DFT results

Compound; Symmetry; Case; Theory; Remark; Result; measured
Mg2SiO4; I-42d; at 6 GPa; HSE; -; calculated minimum direct band gap 7.197 eV; Mg2SiO4 (forsterite, Pnma) at ambient pressure: optical gap 7.5 eV (single crystal, onset of absorption, possibly excitonic, band gap may be higher, optical transmission)
CsRbScInO4; P2/m; -; SevenNet-0 (machine-learned potential); -; E_form -2.0 eV/atom; -
Fe2RhAu; C2/m; -; HSE; -; mean atomic volume 14 Å³ per atom; -
Ba4Zr3PbO12; Im-3m; -; GGA-PBEsol; without LO-TO splitting; top zone-centre optical mode 759 1/cm; -
2H-AuAlO2; P6_3/mmc; -; r²SCAN; -; E_form -2.1 eV/atom; -
Ir2Rh2Cu; Cm; at 5 GPa; GGA-PBEsol; -; calculated E_gap 0.0 eV; -
BeZnCd2SeTe3; Amm2; -; GGA-PBEsol; doubtful; "average ε∞ 8.445; long-wavelength index of refraction (isotropic average) 2.906"; -
InSbSe3; Cmc2_1; -3% uniaxial strain along [100]; MACE-MPA-0+D3(BJ) (machine-learned potential); -; lowest ω_opt(Γ) (< 0 if imaginary) 26.84 1/cm; -
AgGaSnO4; I-4; on the lattice of AgScSnO4; r²SCAN; without LO-TO splitting; top zone-centre optical mode 749 1/cm; -
VMoSSe3; P3m1; on the lattice of TaMoSSe3; rVV10; -; "DOS near EF (about ±0.2 eV) 0.196 states/eV per atom; DOS spin polarization near EF -69.46 %; highest spin moment of any atom 0.957 μB"; -
In2GaP2As; Cm; -; PET-OMat-S (machine-learned potential); -; mean atomic volume 25 Å³ per atom; -
Sr2AuIn3; Cm; -; PET-OMat-S (machine-learned potential); -; bulk modulus 39 GPa; -
MgMn2Zn4O7; R3m; on the lattice of MgCd2Zn4O7; GGA-PBEsol; -; magnetic moment 0.7 μ_B/atom; -
Ta3Sn; P4/mmm; -; AM05; -; mean atomic volume 18 Å³ per atom; Ta3Sn (Pm-3n): volume 18.36 Å³/atom (diffraction)
YZrZnCd; I4/mmm; -; r²SCAN; -; "length of lattice vector a 4.986 Å; unit cell dimension c 14.21 Å; theoretical density 6.733 g/cc; ⟨dNN⟩ 3.010 Å"; -
CdI2-type HfS2; -; +2% uniaxial strain along [1-100]; LDA (VWN); -; calculated E_gap 0.9 eV; unstrained HfS2 (P-3m1): band gap 1.9 eV
PbSnSSe; R-3m; -; HSE03; doubtful: the gap is so narrow that the bands may be crossed or inverted; calculated minimum direct band gap 0.122 eV; -
Mo4Ir3Pt; Cmm2; -; DFT-LDA; -; DOS near EF (about ±0.2 eV) 0.567 states/eV per atom; -
MgCu3B; P6_3/mmc; -; GGA-PBEsol; -; "DOS near EF (about ±0.2 eV) 0.206 states/eV per atom; isotropic shear modulus μ (Hill approximation) 63.81 GPa; aggregate Young's modulus Y (VRH) 164.7 GPa; single-crystal elastic constant C11 203.6 GPa; single-crystal elastic constant C12 98.25 GPa; single-crystal elastic constant C13 92.94 GPa"; -
fluorite-type PtSn2; -; -; PET-OMAD-S (machine-learned potential); -; mean atomic volume 22 Å³ per atom; volume 22.25 Å³/atom (diffraction)
CsSbO2; C2/c; -; optB88-vdW; -; calculated E_gap 2.4 eV; -
TiIrRuGe; I-4m2; -; HSE; without LO-TO splitting; top zone-centre optical mode 273 1/cm; -
B4 MgSe; -; +2% biaxial strain in the (0001) plane, other dimensions held; RS-DDH; -; calculated minimum direct band gap 3.987 eV; unstrained MgSe (zincblende, F-43m): band gap 4.0 eV
TaZrMo2P4; Amm2; -; r2SCAN+SOC; -; mean atomic volume 16 Å³ per atom; -
HfSi7; Fm-3m; -; r²SCAN; -; mean atomic volume 15 Å³ per atom; -
In5GaAs2Sb4; C2; +4.5% biaxial strain in the (001) plane; r²SCAN; -; "longest As–X distance (X = first-shell neighbor) 2.743 Å; εzz (z normal to the (001) plane) -3.598 %"; -
Sc2FePd; P4/mmm; -; r²SCAN; -; mean atomic volume 16 Å³ per atom; -
Mo3S4Se2; P3m1; -; DFT-LDA; -; DOS near EF (about ±0.2 eV) 0.432 states/eV per atom; -
LaRu2GeP; I4mm; -; r²SCAN; -; DOS near EF (about ±0.2 eV) 0.422 states/eV per atom; -
Sn5S2Se2Te; R3m; -1.2% biaxial strain in the (10-10) plane; PET-OMat-S (machine-learned potential); -; lowest ω_opt(Γ) (< 0 if imaginary) 36.19 1/cm; -
CsI3; R-3m; -; r²SCAN; -; "length of lattice vector a 6.984 Å; unit cell dimension c 13.85 Å; theoretical density 4.375 g/cc; ⟨dNN⟩ 3.197 Å; mean I NN distance 2.932 Å"; CsI3 (orthorhombic, Pnma): density 4.47 g/cm³ (298 K)
InGaAl2P4; P-42m; +1.6% uniaxial strain along [001]; r²SCAN; -; lowest ω_opt(Γ) (< 0 if imaginary) 85.13 1/cm; -